NaCl-type CdS by PET-OMat-S (machine-learned potential) -> longitudinal acoustic velocity (polycrystalline average) 4.362 km s⁻¹, transverse wave speed cT in a polycrystalline solid 2.382 km s⁻¹, θD from elastic constants 287.4 K [measured: CdS (P63mc): transverse speed of sound = 1.8 km/s (300 K); CdS (wurtzite, P63mc): longitudinal speed of sound = 4.24 km/s, Debye temperature = 219 K (0 K)]
L12 TiPd₃ by EAM (force field) -> longitudinal acoustic velocity (polycrystalline average) 4.401 km s⁻¹, transverse wave speed cT in a polycrystalline solid 1.871 km s⁻¹, θD from elastic constants 251.4 K
TaNb (Pm-3m) by MACE-MPA-0 (machine-learned potential) -> longitudinal acoustic velocity (polycrystalline average) 4.016 km s⁻¹, transverse wave speed cT in a polycrystalline solid 1.272 km s⁻¹, θD from elastic constants 163.8 K [measured: TaNb (alloy, Im-3m): Debye temperature = 239 K (calorimetric, T³ term of normal-state heat capacity)]
cubic SrTiO₃ (Pm3̄m) by SevenNet-l3i5 (machine-learned potential) -> longitudinal acoustic velocity (polycrystalline average) 7.751 km s⁻¹, transverse wave speed cT in a polycrystalline solid 4.481 km s⁻¹, θD from elastic constants 642.1 K [measured: longitudinal speed of sound = 8.03 km/s (perovskite, isotropic aggregate), transverse speed of sound = 4.77 km/s (perovskite, isotropic aggregate value), Debye temperature = 433 K (oxygen-deficient, n-type)]